First-principles data

crystal; space group; case; theory; result; measured
orthorhombic CsHgSe3Y; Cmcm; (001) plane strained biaxially by +2%; DFT (PBEsol); cell volume per atom 31.6 Å³/atom; unstrained CsHgSe3Y (Cmcm): volume 30.65 Å³/atom (153 K, diffraction)
orthorhombic I3InTl2; Cmmm; at a pressure of 3 GPa; LAK; effective mass of electrons 0.25 m_0; -
monoclinic HfO7TiY2; Cm; at a pressure of 2.5 GPa; optB88-vdW; calculated direct gap Eg,dir 2.758 eV; -
tetragonal H4Li2Pd; I4/mmm; -; DFT (PBEsol); E_f -0.35 eV atom⁻¹; -
BiSbTe3; P21/m; -0.5% biaxial strain in the (001) plane; PBE+D3(BJ); cell volume per atom 32.7 Å³/atom; -
monoclinic MgO4Zn3; Pm; -; DFT (PBE); "a-axis length 5.262 Å; unit cell dimension b 3.292 Å; c lattice constant 5.677 Å; mass per unit volume 4.804 g/cc; avg. NN distance rNN 1.993 Å; angle β between the conventional lattice vectors a and c 90.00 °"; -
tetragonal BiNaO6Ti2; P4mm; -; DFT (PBE); E_f -2.45 eV atom⁻¹; -
Sr2HfRuO6; P4/mmm; +3% biaxial strain in the (110) plane; optB88-vdW; magnetic moment 0.20 μB per atom; -
B2 RuTi; -; -; DFT (PBEsol); "density of electronic states g(E) within roughly 0.2 eV on either side of the Fermi level 0.255 states/eV per atom; avg. Fermi velocity vF 7.072 10⁵ m/s"; -
Cs3Sb2I9; P-3m1; -; DFT (PBE); calculated bandgap energy 1.55 eV; band gap 2.05 eV (layered perovskite)
trigonal Ag2CuSn; P3m1; -; PET-OMat-S (machine-learned potential); E_f 0.14 eV atom⁻¹; -
monoclinic HfO8Si2Zr; Pm; -; DFT (PBE); "mass per unit volume 6.014 g/cc; avg. NN distance rNN 1.873 Å; a-axis length 4.501 Å; unit cell dimension b 3.016 Å; c lattice constant 9.229 Å; angle β between the conventional lattice vectors a and c 90.03 °"; -